Simulation summary

1. rhombohedral Hg4Se3Te (R3m), +1% biaxial strain parallel to (0001): OFR2 energy relative to the unstrained structure 1.427 meV per atom, half-trace of the in-plane stress tensor (compression negative) 0.764 GPa
2. triclinic C50H56F4N4S2 (P-1): rVV10 atomic volume 9.1 Å^3/atom [experiment: volume = 9.86 Å³/atom (293 K, diffraction)]
3. monoclinic LaInCl6 (C2/c): rev-vdW-DF2 density ρ 3.195 g cm⁻³, mean nearest-neighbour (NN) spacing 2.633 Å, lattice constant a 12.05 Å, unit-cell parameter b 12.25 Å, lattice constant c 6.662 Å, conventional unit cell angle β 99.68 deg
4. monoclinic Cd2TaN3 (C2/m), uniaxial strain ε = +0.8% along [100]: DFT-HSE06 d_max from N to its first coordination shell 2.463 Å, mean ε_trans -0.243 %